compound, space group, functional, volume [Å³ per atom], observed
GeSb2O7, C2221, r2SCAN+rVV10, 11, -
Sr4CoN3, "I4/mmm, No. 139", r²SCAN, 24, -
CoSe2, Pbca, r²SCAN, 17, CoSe2 (Pa-3): volume 16.76 Å³/atom (diffraction)
SrMgZnP2, "P3m1, No. 156", LAK, 22, -
BiFe3O6, "Pm, No. 6", r2SCAN+U+rVV10, 13, -
BaSO4, Pnma, r²SCAN, 15, "volume 14.44 Å³/atom (293 K, diffraction)"
ordered Sc0.2Ga0.8N, "Cmc2_1, No. 36", r²SCAN, 12, -
PdTe4, P1, r2SCAN+rVV10, 29, -
Al3B2, "P-3m1, No. 164", r²SCAN, 12, -
BaCaSn2Sb4, "Pmc2_1, No. 26", r²SCAN, 33, -
B3P2S, "R-3m, No. 166", r2SCAN+rVV10, 12, -
lanthanum vanadate, "I4_1/a, No. 88", r²SCAN, 13, "LaVO4 (P21/c): volume 13.90 Å³/atom (293 K, diffraction)"